With vdW-DF-cx, we obtain for C5H7N11O6 [P-1] (at 2 GPa) (remark: doubtful) an orientationally averaged effective hole mass (harmonic average) of 8.583 m0.
With HSE06, we obtain for Co2RuW2Si4 [P3m1] a calculated band gap of 0.5 eV.
Calculations on MnMo2Al [F-43m] with r2SCAN (remark: not the ground state) yield a total magnetic moment per atom of 0.9 μ_B/atom.
Calculations on RhIrMoTa [Pmmm] with rev-vdW-DF2 yield a mean atomic volume of 15 Å³ per atom.
With PBEsol, we obtain for Cu3MoS4 [P-42m] a density of states N(E) averaged over approximately EF ± 0.4 eV of 0.414 states/eV per atom and a relative energy vs. P-43m ordering of 53.65 meV/atom.
Calculations on TaCu2 [Fd-3m] (+0.8% biaxial strain in the (110) plane) with MACE-MPA-0 (machine-learned potential) yield a mean atomic volume of 14 Å³ per atom.
With r2SCAN+D3(BJ), we obtain for GaInS3 [Cmc2_1] ((010) biaxial strain, ε = -2.4%) a calculated band gap of 2.6 eV. In the lab, unstrained GaInS3 (P61) shows a band gap of 2.73 eV (imaging spectroscopic ellipsometry).
Calculations on CuPd2Co2 [I4mm] with mBEEF yield a mean atomic volume of 13 Å³ per atom.
Calculations on Cd2Ca3Ge4 [C2/m] with WC yield a formation energy from the elements of -0.5 eV/atom.
Calculations on CrV2TiC4 [R3m] with PBEsol yield a mean atomic volume of 9 Å³ per atom.
With BEEF-vdW, we obtain for Sc4SiPS2 [Cmme] a density of states N(E) averaged over approximately EF ± 0.4 eV of 0.265 states/eV per atom.
Calculations on CaS2C2O6F6 [R-3] with GW (G0W0@HSE06) yield a calculated smallest direct gap of 10.86 eV.